[PBE] L10 InMg, under biaxial strain of -1% in the (110) plane (remark: without LO-TO splitting): maximum zone-center phonon frequency (no LO-TO splitting) = 191 1/cm
[PBE] ZrSiO4 [#26] (remark: doubtful): directionally averaged hole effective mass (harmonic mean) = 3.275 mₑ
[PBEsol] Ca2MgH4Bi2O10 [#2]: calculated density = 4.909 g/cc, mean nearest-neighbour (NN) spacing = 1.688 Å, length of lattice vector a = 5.982 Å, unit-cell parameter b = 5.988 Å, cell length c = 7.655 Å, ⟨dNN⟩ (Bi site, 4-fold coordination) = 2.034 Å
[r2SCAN+rVV10] AuGaH4 [Cmmm]: near-Fermi-level density of states (DOS, window half-width ≈ 0.2 eV) = 0.019 states/eV per atom
[PBE] rhombohedral Cr2Se3 [R-3], -1.2% biaxial strain in the (0001) plane (remark: doubtful): near-Fermi-level density of states (DOS, window half-width ≈ 0.2 eV) = 0.162 states/eV per atom, spin polarization near the Fermi level = 99.26 %
[PBE] clinoenstatite (MgSiO3) [#14], sheared by +3.38% between the [010] and [001] axes (remark: doubtful): directionally averaged hole effective mass (harmonic mean) = 6.573 mₑ
[PBE] Ag2Cu3NiSn2 [R3m]: near-Fermi-level density of states (DOS, window half-width ≈ 0.2 eV) = 0.345 states/eV per atom
[LDA] CuAsPCl [P3m1]: elastic stiffness c33 = 59.20 GPa, elastic stiffness c44 = 14.53 GPa, polycrystalline Poisson's ratio ν (Hill average) = 0.337
[MACE-MPA-0 (machine-learned potential)] Sr2AlTaS6 [C2/m]: volume = 21.9 Å^3/atom
[PET-OMat-S (machine-learned potential)] SbBN2 [#160] (remark: without LO-TO splitting): maximum zone-center phonon frequency (no LO-TO splitting) = 882 1/cm
[GFN1-xTB (tight binding)] anatase (TiO2), pressurized to 10 GPa: calculated energy band gap = 1.67 eV [experiment: TiO2 (anatase, I41/amd) at ambient pressure: band gap = 3.26 eV]
[PBEsol] Pd2Pb3 [P-3m1]: enthalpy of formation = -0.14 eV/atom
[PBE] LaCsNF [#160]: volume = 23.1 Å^3/atom
[PBE] Ga5As3Sb2 [R3m], at 2 GPa: volume = 25.3 Å^3/atom
[HSE06@PBE] SiO2 [P1], +1% biaxial strain in the (001) plane: calculated minimum vertical band gap = 7.457 eV [experiment: unstrained SiO2 (P42/mnm): optical gap = 8.75 eV (single crystal, 290 K, optical absorption threshold)]
[PBE+U] Sn2CaSrO6 [#44] (remark: doubtful): directionally averaged hole effective mass (harmonic mean) = 2.132 mₑ
[LDA] Hg2SeTe [#156], uniaxial strain ε = +1.2% along [11-20]: volume = 31.1 Å^3/atom
[r2SCAN] Gd3LaO6 [#6] (remark: doubtful: it includes the strain energy of another functional's geometry): enthalpy of formation = -3.68 eV/atom
[MACE-MPA-0 (machine-learned potential)] HfTiCN [#123]: bulk elastic modulus = 275 GPa
[PBEsol] AgBa2Sb [#225], under biaxial strain of -1.5% in the (001) plane (remark: without LO-TO splitting): maximum zone-center phonon frequency (no LO-TO splitting) = 100 1/cm
[PET-OMat-S (machine-learned potential)] Al3Ni9C [#123], under biaxial strain of +2.4% in the (001) plane: strain-induced change in total energy = 8.472 meV per atom, half-trace of the in-plane stress tensor (compression negative) = 4.830 GPa
[LDA] CrBaO3 [#221], keeping the BaMoO3 lattice: near-Fermi-level density of states (DOS, window half-width ≈ 0.2 eV) = 0.812 states/eV per atom, spin polarization near the Fermi level = 98.16 %, maximum spin magnetic moment on a single atom = 1.706 μB, polycrystalline shear modulus in the Voigt-Reuss-Hill approximation = 63.21 GPa, E_VRH = 161.2 GPa, elastic stiffness c11 = 151.7 GPa
[SevenNet-0 (machine-learned potential)] SnTiPb2O6 [#38]: volume = 13.9 Å^3/atom
[PET-OMat-S (machine-learned potential)] B2NSb [#12] (remark: doubtful: it includes the strain energy of another functional's geometry): enthalpy of formation = 0.20 eV/atom